Simulation summary

Compound	Symmetry	Case	Method	Remark	Result	experimental value
Ti3MoCo2Si3	Amm2	+2% biaxial strain in the (001) plane	MACE-MPA-0 (machine-learned potential)	-	E(ε) − E(0) 10.16 meV per atom; mean biaxial stress (tension positive) 5.787 GPa	-
monoclinic PdSrP6	C2/m	-	PET-OMat-S (machine-learned potential)	-	ΔH_f -0.41 eV atom⁻¹	-
monoclinic Al4Co4MoNbTi2	Cm	-	r2SCAN	-	ΔH_f -0.28 eV atom⁻¹	-
orthorhombic Pb2Ge2SSe3	Cmmm	-	r2SCAN	-	volume 25.5 Å³ per atom	-
orthorhombic TlNa2Br3	Immm	-	PET-OMat-S (machine-learned potential)	-	bulk elastic modulus 17 GPa	-
rhombohedral Zr4SiC5	R3m	-	rev-vdW-DF2	-	ΔH_f 0.21 eV atom⁻¹	-
GaMo2C MAX phase	P63/mmc	-	rSCAN	-	average DOS within approximately ±0.2 eV of the Fermi level 0.550 states/eV per atom	-
chalcopyrite-type CuPN2	-	-1.2% biaxial strain in the (001) plane	HSE06	-	theoretical smallest direct gap 3.752 eV; median photon energy of the optical transitions 10.21 eV; E(ε) − E(0) 2.647 meV per atom; mean biaxial stress (tension positive) -3.408 GPa	-
tetragonal CdK2GeSe4	I-4	-	GW (G₀W₀@r2SCAN)	-	lowest photon energy hν with α ≥ 10 μm⁻¹ 3.725 eV; reflectance at 589 nm 15.19 %; RI at 589 nm 2.277; Im(ñ) at 589 nm 0.000; RI at 193 nm 2.469; Im(ñ) at 193 nm 1.268	-
tetragonal W3S2	I4/mmm	-	rVV10	-	volume 17.2 Å³ per atom	-
trigonal VSn3S2Se6	P3m1	-	r2SCAN+rVV10	-	average DOS within approximately ±0.4 eV of the Fermi level 0.264 states/eV per atom; electron spin polarization in an energy window around E_F 67.26 %; maximum local spin moment 1.611 Bohr magnetons	-
K2NiF4-type Ca2GeO4	-	+1% uniaxial strain along [110]	vdW-DF-cx	-	theoretical smallest direct gap 3.195 eV	-
tetragonal CuLi8	I4/mmm	+2% biaxial strain in the (100) plane	BEEF-vdW	-	average DOS within approximately ±0.2 eV of the Fermi level 0.467 states/eV per atom	-
Sn3S2Te	P-3m1	-	PBEsol	-	volume 25.8 Å³ per atom	-
WAu3	Pmmn	+0.75% uniaxial strain along [010]	OFR2	-	average DOS within approximately ±0.2 eV of the Fermi level 1.071 states/eV per atom; E(ε) − E(0) 0.300 meV per atom; tension-positive uniaxial stress 0.857 GPa	-
NbMo2S3Se3	P3m1	+1% uniaxial strain along [1-100], other dimensions held	HSE06+D3(BJ)	-	theoretical band gap E_g 0.00 eV	-
orthorhombic Cu3Hg4Pt	Pmmm	-	HSE06	-	theoretical band gap E_g 0.00 eV	-
hexagonal Ni5Lu	P6/mmm	+3% uniaxial strain along [0001]	HSE06	doubtful	E(ε) − E(0) 7.982 meV per atom; tension-positive uniaxial stress 6.155 GPa	-
trigonal Al2PdPt3Y2	P3m1	-1.5% uniaxial strain along [0001]	vdW-DF2	-	volume 20.2 Å³ per atom	-
orthorhombic VUC2	Pnma	+0.75% uniaxial strain along [001]	r2SCAN	-	cell length a 5.542 Å; lattice parameter b 3.182 Å; lattice parameter c 10.81 Å; density ρ 10.90 g cm⁻³; mean distance to the closest neighbouring atom 2.150 Å; shortest C–neighbor distance in the first coordination shell 2.058 Å	VUC2 (Pnma): a = 5.523, b = 3.25, c = 10.714 Å (on the paper's own axes)
rhombohedral Cr2Ti2HfN5	R3m	+2.4% biaxial strain in the (0001) plane, other dimensions held	PBEsol	-	average DOS within approximately ±0.2 eV of the Fermi level 0.358 states/eV per atom; electron spin polarization in an energy window around E_F -5.35 %; maximum local spin moment 2.329 Bohr magnetons; E(ε) − E(0) 20.86 meV per atom; mean biaxial stress (tension positive) 14.32 GPa	-
D03 AlFe3	-	-1.2% uniaxial strain along [111]	PBEsol+DMFT	-	largest long-lived d-shell local moment in the paramagnetic state 2.198 Bohr magnetons; instantaneous d-shell moment (maximum over sites) 2.529 Bohr magnetons	-
monoclinic Cd2BeTe2Se	Cm	-	PBEsol	-	average distance from the Cd site to its 4 nearest neighbors 2.710 Å	-
PtAuO2	P2/m	-	r2SCAN	-	cell length a 6.018 Å; lattice parameter b 3.102 Å; lattice parameter c 6.232 Å; density ρ 12.43 g cm⁻³; mean distance to the closest neighbouring atom 2.086 Å; β (conventional cell) 103.1 degrees	-